Simulation summary

Formula & Symmetry & Case & Functional & Remark & Result & measured \\
\hline
Ti$_2$InN MAX phase & - & - & PET-OMat-S (machine-learned potential) & - & energy of formation -1.11 eV/atom & - \\
PdPt5Ag2 & Immm & -0.8% uniaxial strain along [001] & r2SCAN meta-GGA & - & lattice constant a 5.550 Å; lattice constant b 5.571 Å; lattice constant c 8.047 Å; density 17.32 g/cm³; mean distance to the nearest neighbour 2.775 Å; shortest distance from Ag to its first shell of neighbours 2.775 Å & - \\
YRh$_2$NiB (yttrium rhodium nickel boride) & P4/mmm & - & r2SCAN meta-GGA & - & volume 13.9 Å³/atom & - \\
Cu$_4$Ni$_2$Sn$_3$Sb$_3$ (copper nickel tin antimonide) & R32 & - & HSE06 hybrid DFT & - & volume 18.3 Å³/atom & - \\
Ga3Al2N3Sb2 & R3m & - & PET-OMAD-S (machine-learned potential) & - & lowest optical phonon at the zone centre (negative if imaginary) -27.15 cm⁻¹ & - \\
ordered W$_{0.5}$Mo$_{2.5}$Nb & I4/mmm & - & HSE06 hybrid DFT & - & density of states within about 0.2 eV of the Fermi level 0.373 states/eV per atom & - \\
Ta5NbCN2 & P3m1 & - & DFT (PBEsol) & - & shear modulus (Hill average) 134.5 GPa; Young's modulus (Hill average) 347.1 GPa; elastic constant C11 466.1 GPa; elastic constant C12 149.9 GPa; elastic constant C13 194.4 GPa; elastic constant C33 473.5 GPa & - \\
Na3Au3H4F2 & Cm & - & r2SCAN meta-GGA & - & calculated smallest direct gap 2.763 eV & - \\
AgF$_2$ (silver fluoride) & P2$_1$/c & under biaxial strain of +1% in the (001) plane & HSE06 hybrid DFT & - & lowest optical phonon at the zone centre (negative if imaginary) -391.0 cm⁻¹ & - \\
GaAlB2N4 & Amm2 & - & r2SCAN meta-GGA & - & longest distance from Al to its first shell of neighbours 1.848 Å & - \\
Ti$_2$InC MAX phase & - & under biaxial strain of +2.4% in the (10$\bar{1}$0) plane & r2SCAN meta-GGA & - & phonon-limited resistivity at 300 K 13.8 μΩ cm & unstrained Ti2InC (P63/mmc): resistivity 20 μΩ cm (polycrystal, 295 K) \\
ordered In$_{0.75}$Ga$_{0.25}$Se & R3m & - & rVV10 & - & calculated band gap 0.00 eV & - \\
LuAl$_2$Si$_2$ (lutetium aluminum silicide) & P$\bar{3}$m1 & under biaxial strain of -0.8% in the (0001) plane & r2SCAN meta-GGA & - & lattice constant a 4.130 Å; lattice constant c 6.436 Å; density 4.980 g/cm³; mean distance to the nearest neighbour 2.555 Å; shortest distance from Si to its first shell of neighbours 2.472 Å; longest distance from Si to its first shell of neighbours 2.521 Å & - \\
Na2Bi2O2SSe & P4mm & - & HSE06 hybrid DFT & - & calculated smallest direct gap 2.084 eV & - \\
Cs2Al2As2S & C2/m & - & TM & - & volume 28.7 Å³/atom & - \\
intermetallic TiCo$_2$Pt & P4/mmm & under biaxial strain of -1.5% in the (001) plane & mBEEF & doubtful & volume 12.6 Å³/atom & - \\